DFT results

Task: estimate the rigid-ion Morse (force field) result for ideal beta-cristobalite GeO₂ (Fd3̄m) (biaxial ε_∥ = -2%, (110) plane).
Answer: cell volume per atom 20.4 Å³ per atom
Measurements on unstrained GeO2 (P42/mnm) find a volume of 9.21 Å³/atom (diffraction).

Q: What does PET-MAD-S 1.6 (machine-learned potential) give for tetragonal HfPbSb₂S₂ (P4mm)?
A: The cell volume per atom is 24.6 Å³ per atom.

Task: estimate the GGA-PBEsol result for gamma-Ca₂SiO₄ (biaxial ε_∥ = +2.4%, (010) plane).
Answer: cell volume per atom 14.0 Å³ per atom
When unstrained Ca2SiO4 (Pnma) is measured, the volume is 13.81 Å³/atom (diffraction).

Task: estimate the GGA-PBEsol result for monoclinic GaCuSTe (C2).
Answer: cell volume per atom 22.5 Å³ per atom

Q: What does PET-OMat-S+D3(BJ) (machine-learned potential) give for BaSrFeH6 (F-43m)?
A: The cell volume per atom is 12.2 Å³ per atom.

Task: estimate the RPBE result for trigonal PdTe₂ (palladium telluride) (P3̄m1) (biaxial ε_∥ = +2%, (0001) plane).
Answer: cell volume per atom 26.7 Å³ per atom
When unstrained PdTe2 (P-3m1) is measured, the volume is 23.90 Å³/atom (113 K, diffraction).

Task: estimate the PBE+D3(BJ) result for rhombohedral InTe (indium telluride) (R3m) (at p = 1.5 GPa).
Answer: cell volume per atom 33.0 Å³ per atom
As measured, InTe (Fm-3m) at ambient pressure has a volume of 29.22 Å³/atom (diffraction).

Q: What does GGA-PBEsol give for rhombohedral CoPdNi₂ intermetallic (R3m)?
A: The cell volume per atom is 11.6 Å³ per atom.

Task: estimate the r²SCAN result for tetragonal Ba₂TaIrO₆ (barium tantalum iridium oxide) (P4/mmm) (biaxial ε_∥ = +1.5%, (001) plane).
Answer: cell volume per atom 13.9 Å³ per atom

Task: estimate the PET-OMAD-S (machine-learned potential) result for orthorhombic Ti₃NbSi₂Ge₂ (Pmmm) (under uniaxial strain of +2% in the [001] direction).
Answer: cell volume per atom 15.3 Å³ per atom

Q: What does MACE-MPA-0 (machine-learned potential) give for rhombohedral Zn₇S₄Se₃ (R3m) (biaxial ε_∥ = +2.4%, (0001) plane)?
A: The cell volume per atom is 22.4 Å³ per atom.

Task: estimate the PET-MAD-S 1.6 (machine-learned potential) result for orthorhombic BiSbSeTe₂ (Imm2).
Answer: cell volume per atom 31.1 Å³ per atom

Q: What does SevenNet-l3i5 (machine-learned potential) give for orthorhombic MnS₂ (manganese sulfide) (Pnnm) (under uniaxial strain of +1.5% in the [100] direction)?
A: The cell volume per atom is 14.2 Å³ per atom.
As measured, unstrained MnS2 (Pa-3) has a volume of 18.76 Å³/atom (diffraction).

Task: estimate the GGA-PBEsol result for tetragonal IrCo₂Pt intermetallic (I4̄m2) (biaxial ε_∥ = +0.5%, (100) plane).
Answer: cell volume per atom 12.6 Å³ per atom

Q: What does rigid-ion Morse (force field) give for tetragonal ordered Zr₀.₂₅Ti₀.₇₅O₂ (P4̄m2) (biaxial ε_∥ = -2.4%, (110) plane)?
A: The cell volume per atom is 11.9 Å³ per atom.

Task: estimate the GGA-PBE result for rhombohedral Ba₂LaRuO₆ (barium lanthanum ruthenium oxide) (R3̄) (at p = 1.5 GPa).
Answer: cell volume per atom 15.7 Å³ per atom
Experimentally, Ba2LaRuO6 (P-1) at ambient pressure has a volume of 15.59 Å³/atom (diffraction).